At the G0W0+BSE level, Ba₂LaTaO₆ [No. 12] ((001) in-plane biaxial strain of -2%) (remark: doubtful) shows a binding energy of the lowest direct exciton of 0.629 eV and a refractive index at 589 nm with excitons of 2.154.
At the mBEEF level, Ga₂AlN₂As [No. 44] shows a computed band gap of 0.00 eV.
At the HSE06 level, Sr₂IrPtCN [No. 22] (remark: doubtful: the cell and its end members may not have kept one structure) shows an energy of mixing from Sr2IrPtN2 and Sr2IrPtC2 in the Pmmm structure of -60.34 meV/atom.
At the BEEF-vdW level, Ba₂BiTaO₆ [No. 12] (ε_[001] = -2%, uniaxial) shows an energy relative to the unstrained cell of 3.314 meV/atom and a uniaxial stress, positive in tension of -3.128 GPa.
According to LDA, Y₂PtCd [No. 225] has a volume of 21.7 Å³/atom.
According to PBE0-1/3, Ge₅SnS₅Te [No. 156] has a computed smallest direct gap of 2.067 eV.
At the r2SCAN level, ordered CsMg₀.₅Cd₀.₅As₀.₅P₀.₅ [No. 24] shows a computed band gap of 1.12 eV.
According to PBEsol, Ag₂HgCl₂Br₂ [No. 5] ([001], [010] shear strain component = +2.25%) (remark: doubtful) has a mean electronic relative permittivity of 4.527 and a long-wavelength refractive index (mean over directions) of 2.128.
At the PBEsol level, zinc-blende CdS [F-43m] (-1.5% uniaxial strain along [111]) shows a volume of 24.7 Å³/atom. In experiments on unstrained CdS (F-43m), the volume is 24.81 Å³/atom (diffraction).
At the PET-OMat-S (machine-learned potential) level, Hf₂SnS₃Te₃ [No. 156] (remark: doubtful: it includes the strain energy of another functional's geometry) shows a formation energy of -0.83 eV/atom.
At the r2SCAN level, Cd₂HgZn₃S₆ [No. 156] ((101̄0) in-plane biaxial strain of -1%) (remark: doubtful) shows a mean electronic relative permittivity of 5.933 and a long-wavelength refractive index (mean over directions) of 2.436.
According to MACE-MPA-0 (machine-learned potential), CaAg₂As₂ [No. 139] has a formation energy of -0.41 eV/atom.